compound  symmetry  case  experiment  functional  remark  result
beta-SnS  Cmcm  fluorine interstitial (F(i))  -  r2SCAN+rVV10, against HSE06's band edges  -  donor ionization energy ΔE_D from the conduction band edge 0.17 eV; acceptor level above the VBM 0.39 eV; depth of the defect's deepest level from the nearer band edge 0.17 eV
mercury zinc vanadium oxide (Hg8Zn7VO16)  C2/m  -  -  r2SCANh  -  net spin moment 0.06 μB per atom
Na4MgSi2Se6  C2  -  density 3.506 g/cm³ (monoclinic, from X-ray cell)  r2SCAN  -  calculated density 3.50 g/cm³; formation energy ΔE_cp relative to the most competing phases -15 meV/atom; cohesion energy 3.48 eV/atom
magnesium hafnium iron nitride (Mg15Hf48FeN16)  Fmm2  nonmagnetic calculation  -  r2SCAN  -  ΔE_f -0.74 eV/atom
Ti3TaAl2C2  P3m1  -  -  r2SCAN+rVV10  -  calculated density 6.03 g/cm³; formation energy ΔE_cp relative to the most competing phases 1 meV/atom; cohesion energy 6.52 eV/atom; Fermi-level density of states 0.34 per eV per atom
copper hafnium nitride (CuHf6N4)  Cmcm  (013)-oriented surface  -  r2SCAN  -  E_surf 2.14 J m⁻²
ScIn8(AsF6)7F6  R-3  -  -  r2SCAN  -  cell volume per atom 14.9 Å³/atom
LaBiOS2  P4/nmm  -  -  the RPA on parting layers (on PBEsol's orbitals, with r2SCAN+rVV10's spacing and relaxation)  -  exfoliation energy per unit area at the RPA level 33.8 meV Å⁻²
MnIrO4  Cmmm  ion: O, by: vacancy, directions: 1  -  r2SCAN (on a learned potential's structures, which DFT didn't relax again where its forces were small, with any size correction from that potential's own relaxations)  here with no correction for the supercell's size  activation energy for oxygen migration by the vacancy mechanism along the most favourable path 1.94 eV
Tl24CaZn7Cl40  I-4m2  (101) surface  -  r2SCAN  -  E_surf 0.17 J m⁻²
Gd12Nb3AsO28  C2/m  -  -  r2SCAN  -  ΔE_f -3.44 eV/atom
palladium platinum fluoride (PdPtF6)  R-3  -  volume 13.11 Å³/atom (diffraction)  r2SCAN0  -  cell volume per atom 13.1 Å³/atom
TiSBr  Pmmn  -  -  r2SCAN+rVV10  -  maximum atomic magnetic moment μ_max 0.51 μ_B; magnetization 0.00 T; absolute DOS spin polarization at E_F 0.00 %; energy of the lowest non-ferromagnetic order relative to the ferromagnetic state -12 meV per magnetic atom
Mg4Se3S  R3m  -  -  r2SCAN+rVV10  -  depth of the hole polaron level 0.57 eV; hole self-trapping energy 0.159 eV
niobium indium carbide (Nb4InC3)  P6_3/mmc  -  -  r2SCAN  -  G-modulus 142 GPa; Young modulus 350 GPa
CoNi2 intermetallic  Immm  double counting: fixed, kelvin: 600  -  r2SCAN+DMFT at 600 K with a fixed double counting, paramagnetic  -  DMFT gap in the paramagnetic phase 0.0 eV
Ce2Ru3Ir3B4  P6/mmm  -  -  r2SCAN  -  G-modulus 141 GPa; Young modulus 355 GPa
zinc beryllium oxide (ZnBeO2)  I-42d  -  -  r2SCANh  -  cell volume per atom 8.9 Å³/atom
gold indium oxide (AuInO2)  R-3m  -  -  evGW0 from r2SCAN  -  E_g^dir (evGW₀) 2.85 eV
AuInSe2  I-42m  -  -  HSE06  -  calculated band-gap energy 2.34 eV
ZrGeSi  Cmcm  -  -  r2SCAN  -  cell volume per atom 17.5 Å³/atom
silver gallium chromium sulfide (AgGaCr4S8)  F-43m  -  -  r2SCAN  -  calculated density 4.14 g/cm³; formation energy ΔE_cp relative to the most competing phases -29 meV/atom; cohesion energy 4.05 eV/atom
CrMo7Br16Cl8  Cm  -  -  r2SCAN+U+rVV10  -  maximum atomic magnetic moment μ_max 2.75 μ_B; magnetization 0.00 T; energy of the lowest non-ferromagnetic order relative to the ferromagnetic state -116 meV per magnetic atom
barium holmium silver sulfide (BaHoAgS3)  C2/m  neutral sulfur vacancy (VS), S-rich regime  -  HSE06+D3  -  E_f 2.67 eV
cementite-type Co3C  -  isolated P impurity  -  r2SCAN  -  enthalpy of solution of P -0.97 eV; solution energy of P at the solubility limit 0.39 eV; lattice volume change per dissolved phosphorus atom 7.1 Å^3
Ba3WN4  Pbca  -  -  HSE06  -  calculated band-gap energy 2.93 eV
AgAu intermetallic  R-3m  (01-12)-oriented surface  -  r2SCAN  -  E_surf 0.88 J m⁻²
SrSiP2  C2/c  -  -  r2SCAN  -  cell volume per atom 23.0 Å³/atom
mercury beryllium telluride (Hg3BeTe4)  I-42m  (001)-oriented surface, slab: large  -  the study of adsorption in HSE06+D4 (starting from r2SCAN+rVV10's structures)  -  CO adsorption energy (HSE06+D4) -0.17 eV
Ca3Pt2Cu  Pnma  (101) surface  -  r2SCAN  -  E_surf 0.72 J m⁻²
Cu2Ta4O11  C2/c  -  -  HSE06  -  calculated band-gap energy 2.59 eV
Li2BaTe2  Pnma  -  -  r2SCAN  -  high-frequency dielectric constant ε_∞ (r2SCAN) 5.50